Calculated properties

Experimentally, unstrained CdCl2 (R-3m) has a band gap of 6.4 eV (single crystal, near-normal-incidence reflectance).
Q: What does DFT (r2SCAN) give for CdCl2 (space group R-3m) (+4.5% shear strain between [1-100] and [0001])?
A: The calculated smallest direct gap is 4.134 eV.

Q: What does hybrid DFT (HSE06) give for HfO₄Zr (space group P4̄m2, No. 115)?
A: The calculated smallest direct gap is 6.040 eV.

Task: estimate the HSE06@PBE result for IIn (space group Cmcm, No. 63).
Answer: calculated smallest direct gap 1.837 eV

Q: What does hybrid DFT (HSE06) give for BaPO2I (space group Cmcm)?
A: The calculated smallest direct gap is 3.126 eV.

Q: What does HSEsol give for a 2D slab of GeS?
A: The calculated smallest direct gap is 1.907 eV.

Q: What does PBE+D3(BJ) give for Mg₃S₄Zn (space group Pm3̄m, No. 221) (remark: doubtful: the gap is so narrow that the bands may be crossed or inverted)?
A: The calculated smallest direct gap is 0.418 eV.

Experimentally, O3SrTi (cubic perovskite, Pm-3m) at ambient pressure has a smallest direct gap of 3.77 eV (single crystal, 300 K, spectroscopic ellipsometry).
Task: estimate the optB88-vdW result for O₃SrTi (space group Pm3̄m, No. 221) (pressure: 20 GPa).
Answer: calculated smallest direct gap 2.311 eV

Q: What does DFT (LDA) give for InNbO4 (space group Cmmm) (-1% biaxial strain in the (001) plane)?
A: The calculated smallest direct gap is 1.990 eV.

When CrSi2 (P6422) is measured, the smallest direct gap is 0.67 eV (optical absorption).
Q: What does DFT-PBE give for CrSi2 (space group P6422)?
A: The calculated smallest direct gap is 0.523 eV.

Experiment gives MgO2Zn (alloy, P63mc) a band gap of 4.5 eV (film).
Task: estimate the PBE0 result for MgO₂Zn (space group R3m, No. 160) (under biaxial strain of +2.4% in the (0001) plane).
Answer: calculated smallest direct gap 3.991 eV

Task: estimate the HSE06@PBE result for Li₇O₆Ta (space group R3, No. 146) (under biaxial strain of +1.5% in the (0001) plane).
Answer: calculated smallest direct gap 6.492 eV

Q: What does HSE06@PBE give for GeO₃Zr (space group I4/m, No. 87)?
A: The calculated smallest direct gap is 3.040 eV.

Task: estimate the PBE+D3(BJ) result for AlKTe₂ (space group I4/mcm, No. 140).
Answer: calculated smallest direct gap 1.746 eV

Q: What does HSE06@PBE give for AlBNP (space group P6̄m2, No. 187) (uniaxial [112̄0] strain of +2%)?
A: The calculated smallest direct gap is 0.871 eV.

Q: What does GW (G0W0 from PBEsol) give for 2H-CuAlO2 (space group P63/mmc)?
A: The calculated smallest direct gap is 3.511 eV.

When BrK (Fm-3m) is measured, the band gap is 7.4 eV (rock salt, mostly low-temperature values).
Task: estimate the DFT (LDA) result for B1 BrK.
Answer: calculated smallest direct gap 4.258 eV

Task: estimate the DFT (r2SCAN) result for GeO₄Si (space group P2₁/c, No. 14) (at the lattice parameters of SnSiO₄).
Answer: calculated smallest direct gap 1.004 eV

As measured, CdTe (P63mc) has a band gap of 1.47 eV (film, UV-Vis absorption).
Q: What does DFT-PBEsol give for wurtzite CdTe (space group P63mc)?
A: The calculated smallest direct gap is 0.714 eV.

Q: What does DFT-PBE give for a 2D slab of BrHfN?
A: The calculated smallest direct gap is 2.095 eV.

Task: estimate the PBE0@PBE result for NaO (space group P-62m) (-0.8% biaxial strain in the (11-20) plane).
Answer: calculated smallest direct gap 5.053 eV

Q: What does hybrid DFT (HSE06) give for As₅In₆P (space group P3m1, No. 156)?
A: The calculated smallest direct gap is 0.558 eV.

As measured, In0.5Al0.5P (zincblende random alloy, F-43m) has a smallest direct gap of 2.6 eV (film, low-temperature optical absorption).
Q: What does PW91 give for InAlP2 (space group P-4m2) (+1% biaxial strain in the (001) plane)?
A: The calculated smallest direct gap is 1.525 eV.

Task: estimate the PBE0@PBE result for SnBr2 (space group Pnma) (on the lattice of SnCl2).
Answer: calculated smallest direct gap 4.031 eV

Q: What does GW (G0W0 from PBE) give for SrO2 (space group I4/mmm)?
A: The calculated smallest direct gap is 5.118 eV.

Task: estimate the GFN1-xTB (tight binding) result for W2Mo2Se7Te (space group Cm) (+0.75% biaxial strain in the (100) plane) (remark: doubtful: it relaxed to a cell whose proportions differ from the given one's by over 8%).
Answer: calculated smallest direct gap 1.320 eV

Task: estimate the HSE06@PBE result for GeSSeSn (space group Pm, No. 6).
Answer: calculated smallest direct gap 1.257 eV

In experiments on AlGaO3 (alloy, R-3c), the band gap is 6.45 eV (film, XPS energy-loss onset).
Task: estimate the DFT-PBE result for AlGaO₃ (space group R3̄c, No. 167) (at the lattice parameters of InAlO₃).
Answer: calculated smallest direct gap 2.058 eV

When unstrained CaO3Ti (orthorhombic perovskite, Pnma) is measured, the smallest direct gap is 3.5 eV (Gamma-Gamma, approximate).
Q: What does HSE03 give for CaO₃Ti (space group Pm3̄m, No. 221) (at the lattice parameters of SrTiO₃)?
A: The calculated smallest direct gap is 3.598 eV.

In experiments on unstrained AlAs (zincblende, F-43m), the smallest direct gap is 3.02 eV (300 K, earlier measurement quoted from literature).
Task: estimate the optB88-vdW result for zinc-blende AlAs (space group F-43m) (on the lattice of GaAs).
Answer: calculated smallest direct gap 1.747 eV

Task: estimate the hybrid DFT (HSE06) result for S₅TaV (space group Pmn2₁, No. 31).
Answer: calculated smallest direct gap 1.609 eV

Q: What does hybrid DFT (HSE06) give for Ba₃O₅Ti (space group I4/mcm, No. 140) (pressure: 4 GPa)?
A: The calculated smallest direct gap is 4.029 eV.

Experiment gives NaNbO3 (Pbcm) a smallest direct gap of 4.45 eV (295 K, spectroscopic ellipsometry).
Q: What does GW (G0W0 from PBE) give for NaNbO₃ (space group R3m, No. 160)?
A: The calculated smallest direct gap is 4.930 eV.